Computed values

## cubic CdTe in F$\bar{4}$3m, No. 216, +3.6% strain along [001], no Poisson relaxation
GGA-PBEsol results
average nearest-neighbor distance: 2.836 Å
shortest Te–neighbor distance in the first coordination shell: 2.836 Å
distance from Te to its farthest first-shell neighbor: 2.836 Å

## BeS$_{2}$Zn in R$\bar{3}$m, No. 166
SevenNet-0 (machine-learned potential) results
cell volume per atom: 14.4 A^3/atom

## HfO$_{5}$W in Pm, No. 6, ε$_{biax}$ = -2% in the (010) plane
GGA-PBEsol results
lattice strain perpendicular to the (010) planes: 0.243 %

## GaIn$_{2}$O$_{6}$Sc in R3, No. 146, ε$_{biax}$ = -1.2% in the (0001) plane
HSE06 hybrid DFT results
calculated smallest direct gap: 3.970 eV

## AlBN$_{2}$ in R3m, No. 160
SevenNet-l3i5 (machine-learned potential) results
cell volume per atom: 8.4 A^3/atom

## ordered Hf$_{0.5}$Ti$_{0.5}$Si in R$\bar{3}$m, No. 166
GGA-PBEsol results
electronic density of states near the Fermi level (within about 0.2 eV): 0.178 states/eV per atom
avg. Fermi velocity v$_{F}$: 3.988 10⁵ m/s

## Hf$_{4}$SSe$_{6}$Te in Pm, No. 6, +2.4% biaxial (001) strain at constant perpendicular cell length
PBE0 results
calculated E$_{g}$: 1.26 eV

## N$_{2}$NbZr in P3m1, No. 156
vdW-DF results
electronic density of states near the Fermi level (within about 0.2 eV): 0.738 states/eV per atom
avg. Fermi velocity v$_{F}$: 2.768 10⁵ m/s

## CoMnS in P4/nmm, No. 129
GGA-PBEsol results
calculated E$_{g}$: 0.00 eV

## MgO$_{6}$Sn$_{5}$ in P4mm, No. 99
DFT-LDA results
remark: doubtful: it includes the strain energy of another functional's geometry
formation energy: -1.67 eV per atom

## Au$_{2}$PdSbSn$_{2}$ in P$\bar{4}$m2, No. 115
GGA-PBEsol results
formation energy: -0.07 eV per atom

## HfMn$_{6}$Sn$_{6}$ in P6/mmm, No. 191, spins antiparallel between neighbouring (0001) planes
GGA-PBE results
electronic density of states near the Fermi level (within about 0.4 eV): 0.683 states/eV per atom
highest spin moment of any atom: 2.458 Bohr magnetons
energy relative to the FM-initialized state: 35.19 meV per Mn atom
observed: HfMn6Sn6 (P6/mmm): ordered moment = 2.18 μB (powder, for Mn, 2 K, neutron diffraction)

## Cu$_{4}$RbTe$_{3}$ in P4/mmm, No. 123, +4.5% biaxial (001) strain at constant perpendicular cell length
PET-MAD-S 1.6 (machine-learned potential) results
E(ε) − E(0): 22.41 meV/atom
average in-plane stress (σ$_{xx}$ + σ$_{yy}$)/2 (tensile > 0): 2.941 GPa

## Si2N2O in Cmc21
PBE+D3 results
CBM effective mass: 0.46 m₀

## CrNaS$_{2}$ in P$\bar{3}$m1, No. 164
LDA+U results
magnetic moment: 0.75 Bohr magnetons per atom

## AuInPd$_{2}$ in Fm$\bar{3}$m, No. 225
GGA-PBE results
electronic density of states near the Fermi level (within about 0.2 eV): 0.393 states/eV per atom
avg. Fermi velocity v$_{F}$: 8.797 10⁵ m/s

## SSeW in P$\bar{6}$m2, No. 187, ε$_{biax}$ = -1% in the (0001) plane
LDA+SOC results
CBM effective mass: 0.46 m₀

## ordered Cd$_{0.75}$Hg$_{0.25}$Se in P3m1, No. 156
PBE+D3(BJ) results
remark: doubtful: the gap is so narrow that the bands may be crossed or inverted
calculated smallest direct gap: 0.111 eV

## ordered CdS$_{0.8}$Se$_{0.2}$ in I$\bar{4}$m2, No. 119
GGA-PBEsol results
density: 5.016 g/cm³
average nearest-neighbor distance: 2.539 Å
cell parameter a: 4.163 Å
cell length c: 29.38 Å
average nearest-neighbor distance at the 4-coordinate Cd site: 2.548 Å

## O$_{3}$W in P4/nmm, No. 129, ε$_{biax}$ = -1.5% in the (100) plane
PW91 results
remark: doubtful: it includes the strain energy of another functional's geometry
E(ε) − E(0): 17.59 meV/atom

## O$_{9}$PbSr$_{3}$Zr$_{2}$ in P4/mmm, No. 123
SevenNet-l3i5 (machine-learned potential) results
formation energy: -2.67 eV per atom

## InGaPAs in Pm
HSE06@PBE results
calculated smallest direct gap: 1.187 eV

## 8H-SiC in P63mc, +2% biaxial strain in the (0001) plane
BLYP results
cell volume per atom: 11.2 A^3/atom
observed: unstrained SiC (8-layer polytype, P63mc): volume = 10.34 Å³/atom (diffraction)

## HfTaAlC in P-3m1, +2.4% uniaxial strain along [0001], other dimensions held
GGA-PBE results
average nearest-neighbor distance: 2.404 Å
shortest Al–neighbor distance in the first coordination shell: 2.931 Å
distance from Al to its farthest first-shell neighbor: 3.186 Å